Calculated properties

GLLB-SC gives monoclinic iridium pernitride (P21/c, no. 14) (+2.4% uniaxial strain along [010]) a theoretical Eg (direct) of 1.323 eV.
PBEsol predicts that rhombohedral Zn2NH (R-3m, no. 166) has a heat of formation of 0.29 eV/atom.
r2SCAN gives orthorhombic Ni5Si (Cmmm, no. 65) a D(E) averaged from about 0.2 eV below to about 0.2 eV above EF of 0.787 states/eV per atom, a spin polarisation in the vicinity of the Fermi level of -51.86 % and a highest spin magnetic moment among all atomic sites of 0.445 Bohr magnetons.
r2SCAN gives monoclinic CdZn3Hg2S5Se (Cm, no. 8) (+1.2% biaxial strain in the (001) plane) a theoretical bandgap of 0.84 eV.
PET-OMat-S (machine-learned potential) predicts that tetragonal SrZrRh2 (P4/mmm, no. 123) has a V/N of 20.6 A^3/atom.
PET-OMAD-S+D3(BJ) (machine-learned potential) gives hexagonal indium monotelluride (P-6m2, no. 187) an average lattice thermal conductivity at 300 K of 2.778 W/(m·K), a lattice thermal conductivity κ⊥ (normal to c) at 300 K of 3.439 W/(m·K), a lattice thermal conductivity κL along c at 300 K of 1.455 W/(m·K) and an average lattice thermal conductivity of the isotopically pure crystal at 300 K of 2.804 W/(m·K). Experiment gives InTe (I4/mcm) a thermal conductivity of 1 W/(m K) (300 K) and a thermal conductivity of 1.2 W/(m K) (single crystal, along c, 300 K, less the electrons' part, PPMS thermal transport option).
HSE06 predicts that WNb2Mo5 (I4/mmm) has a heat of formation of -0.11 eV/atom.
PBEsol predicts that tetragonal Co4Pd5 (I4/mmm, no. 139) has a B0 of 205 GPa.
r2SCAN gives Ga3AlAs3Sb (Amm2) a V/N of 24.3 A^3/atom.
r2SCAN gives rhombohedral SrNiCuZn (R3m, no. 160) an intrinsic resistivity at 300 K of 11.9 micro-ohm cm.
MGGAC predicts that RbK3I4Br2Cl2 (P1) has a theoretical bandgap of 2.85 eV.
PBEsol predicts that tetragonal Cs4RbAgO2Te (P4/mmm, no. 123) (remark: doubtful) has a low-frequency dielectric constant of 10.7.